PET-OMAD-S+D3(BJ) (machine-learned potential) gives BaSrTi2O6 [Amm2] (-4.5% uniaxial strain along [001]) a volume of 11.6 Å³ per atom.
PBE+D3(BJ) predicts that HfSeS [P-3m1] (-4.5% biaxial strain in the (0001) plane, other dimensions held) has a mean distance to the nearest neighbour of 2.567 Å, a shortest distance from S to its first shell of neighbours of 2.510 Å and a longest distance from S to its first shell of neighbours of 2.514 Å.
HSEsol predicts that wurtzite CdSe has a computed smallest direct gap of 1.357 eV. When it is measured, the band gap is 1.8 eV (0 K).
GGA-PBE gives colquiriite LiCaAlF6 (+2% biaxial strain in the (0001) plane) (remark: doubtful) a hole mass (harmonic mean over directions) of 8.001 m_e.
GFN1-xTB (tight binding) predicts that AgCu5I6 [Pm] (+1.5% uniaxial strain along [010]) has a hole mass (harmonic mean over directions) of 0.843 m_e, an energy relative to the unstrained cell of 0.955 meV/atom and a uniaxial stress, positive in tension of 0.671 GPa.
AM05 gives zincblende InAs [F-43m] (+3% biaxial strain in the (110) plane) a lowest optical phonon at the zone centre (negative if imaginary) of 197.9 cm⁻¹.
rev-vdW-DF2 gives Mo3VSe4Te4 [Cm] (+1% uniaxial strain along [100]) a volume of 22.8 Å³ per atom.
SevenNet-l3i5 (machine-learned potential) gives NiAs [Cmc21] (remark: doubtful) a volume of 14.5 Å³ per atom. When it is measured, the volume is 14.27 Å³/atom (diffraction).